| crystal | symmetry | case | theory | remark | result | lab value |
|---|---|---|---|---|---|---|
| ScInO3 | R32 | - | optB86b-vdW | - | m_e* 0.36 m0 | - |
| CrTiCN | Cm | - | r2SCAN meta-GGA | - | density of electronic states g(E) within roughly 0.4 eV on either side of the Fermi level 0.155 states/eV per atom; largest local magnetic moment (spin contribution) 2.300 Bohr magnetons | - |
| rutile (TiO2) | - | - | MACE-MPA-0+D3(BJ) (machine-learned potential) | - | bulk modulus K 208 GPa | bulk modulus 215 GPa (rutile) |
| stishovite (SiO2) | P42/mnm | - | r2SCAN+D3(BJ)-ATM | - | computed bandgap 6.60 eV | optical gap 8.75 eV (single crystal, 290 K, optical absorption threshold) |
| LiInTe2 | R3m | - | r2SCAN meta-GGA | - | ΔH_f -0.72 eV atom⁻¹ | - |
| Mg2CdZn3O6 | P3m1 | +3% biaxial strain in the (0001) plane, other dimensions held | HSE06@PBE | - | computed lowest direct band-gap energy E_dir 1.931 eV | - |
| Ga2SiO5 | Pnnm | +1% biaxial strain in the (010) plane | r2SCAN+D3(BJ) | doubtful | hole eff. mass (directional harmonic avg.) 4.293 m0 | - |
| CoNiB2 | Amm2 | - | GGA-PBEsol | - | density of electronic states g(E) within roughly 0.2 eV on either side of the Fermi level 0.509 states/eV per atom; Fermi velocity averaged over the Fermi surface 3.405 10⁵ m/s | - |